Sn$_{2}$CGe in P3m1, trigonal / DFT-LDA / cell volume per atom: 21 A^3/atom
ScTiC2 in R-3m, -1% uniaxial strain along [0001] / GGA-PBE / cell volume per atom: 11 A^3/atom
Sb$_{2}$VMoO$_{8}$ in Pc, monoclinic / PBE+U / cell volume per atom: 13 A^3/atom
chalcopyrite CuGaS2 in I-42d / PET-MAD-S 1.6 (machine-learned potential) / cell volume per atom: 19 A^3/atom [expt.: volume = 18.75 Å³/atom (diffraction)]
WTiS$_{2}$Te$_{2}$ in P$\bar{6}$m2, hexagonal, under 6 GPa pressure / PBE+D3(BJ) / cell volume per atom: 19 A^3/atom
Co$_{2}$Pt$_{3}$PdNi$_{2}$ in Pmm2, orthorhombic, (100)-plane biaxial strain: -3% / MACE-MPA-0 (machine-learned potential) / cell volume per atom: 13 A^3/atom
NbRh in P4/mmm, tetragonal / GGA-PBE / cell volume per atom: 16 A^3/atom [expt.: volume = 15.38 Å³/atom (diffraction)]
PbZnS$_{2}$ in P$\bar{6}$m2, hexagonal / DFT-LDA / cell volume per atom: 26 A^3/atom